LiFeP$_2$O$_7$ (P2$_1$, monoclinic), without spin polarization / r2SCAN / calculated band gap 0.00 eV; vs experiment: LiFeP2O7 (P21): optical gap 2.58 eV (single crystal, absorption edge in optical transmission)
Cs2Pt3S2Se2 (Fmm2), -3% uniaxial strain along [100] / SevenNet-l3i5 (machine-learned potential) (remark: without LO-TO splitting) / highest zone-center phonon frequency 305 cm-1
rock-salt NbC (Fm-3m) / LDA / bulk modulus 337 GPa; vs experiment: bulk modulus 320 GPa (298 K, isothermal)
CdPb3S2Te2 (Cmm2) / PBEsol / formation energy -0.38 eV/atom
GaAs (F-43m), on the lattice of GaP / PBE (remark: doubtful) / mean electronic relative permittivity 12.38 / long-wavelength refractive index (mean over directions) 3.518; vs experiment: unstrained GaAs (F-43m): refractive index 3.3 (below the gap); unstrained GaAs (zincblende, F-43m): electronic permittivity 10.6 (300 K)
ordered CdS0.25Se0.25Te0.5 (P3m1, no. 156) / r2SCAN / calculated smallest direct gap 0.601 eV
scandium bismuth iron oxide ScBiFe$_2$O$_6$ (R3, rhombohedral), FM / r2SCAN / net magnetic moment 0.60 μB/atom
Tl2As2SnS6 (P-3), +1% uniaxial strain along [0001] / PBE / hole mass (harmonic mean over directions) 1.276 m_e / energy relative to the unstrained cell 0.103 meV/atom / uniaxial stress, positive in tension 0.180 GPa
indium gallium aluminum nitride InGa$_3$Al$_2$N$_6$ (Cm, monoclinic), ε$_{biax}$ = +1.5% in the (001) plane / HSE06@PBE / calculated band gap 2.73 eV
ordered Ge$_{0.5625}$Si$_{0.4375}$ (P3m1, trigonal) / HSE06@PBE (remark: doubtful: the step to a band edge, which was taken from another method's bands, may not hold here) / calculated band gap 0.74 eV
MgIn$_2$S$_2$Se$_2$ (C2, monoclinic) / PBEsol / volume 26.3 Å³/atom
ordered Ge$_{0.5}$Si$_{0.5}$O$_2$ (P6$_3$mc, hexagonal) / PBE / formation energy -2.14 eV/atom
In$_2$Ga$_2$SSe$_3$ (P3m1, trigonal), ε$_{biax}$ = +4.5% in the (0001) plane / PBE+D3(BJ) / lowest optical phonon at the zone centre (negative if imaginary) 19.71 cm⁻¹
intermetallic Ni$_4$CuSn$_5$ (P4/m, tetragonal) / WC / density of states within about 0.2 eV of the Fermi level 0.550 states/eV per atom
ordered In$_{0.5}$Ga$_{0.5}$Bi (P$\bar{4}$m2, tetragonal) / TPSS (remark: doubtful: it includes the strain energy of another functional's geometry) / formation energy 0.02 eV/atom
ordered InP$_{0.5}$As$_{0.5}$ (P$\bar{4}$m2, tetragonal) / PET-OMAD-S (machine-learned potential) / volume 26.8 Å³/atom